DFT results

formula; space group; case; measured; functional; remark; net magnetic moment [μB per atom]
Fe₆B₂Sn₅; Amm2; -; -; DFT-PBE; -; 0.00
cobalt monoxide; P4₂/mmc; -; -; DFT-PBE; doubtful; 0.21
KZnCrF₆ (potassium zinc chromium fluoride); Imma; -; -; PBE+U; -; 0.33
Li₂FeTe₂ (lithium iron telluride); P4̄m2; -; -; WC; not the ground state; 0.80
MoTa2VO8; Cm; +1% biaxial strain in the (001) plane, other dimensions held; -; DFT-r2SCAN; -; 0.25
AgFeZn₂F₇ (silver iron zinc fluoride); Imma; -; -; DFT-r2SCAN; -; 0.00
Hf-Nb-Fe compound Hf₃NbFe₈; P3m1; -; -; SCAN; -; 1.23
Fe₈Zn₅B₄ (iron zinc boride); Cmmm; -; -; DFT-PBE; -; 0.51
RhCo11; Pmm2; at 10 GPa; -; DFT (LDA); -; 1.37
Ru-Co compound RuCo; P3m1; uniaxially strained by +1.6% along [0001]; -; WC; -; 0.60
CdMnSeTe; R3̄m; -; -; rSCAN; -; 1.03
Fe6TeSe5; R3; at 2 GPa; -; DFT (LDA); -; 0.00
MnFe₂CoB₂ (manganese iron cobalt boride); Cm; biaxially strained by +0.8% in the (001) plane; -; DFT-PBE; -; 0.91
Sb₂TaMoO₈; I4̄; -; -; RPBE; -; 0.08
BaAgMn2F7; Imma; -; -; PBE+U; -; 0.00
L10-ordered PtFe; -; -4.5% biaxial strain parallel to (110), zero out-of-plane strain; unstrained PtFe (P4/mmm): net moment = 1.7 μB/atom; DFT-PBEsol; not the ground state; 0.00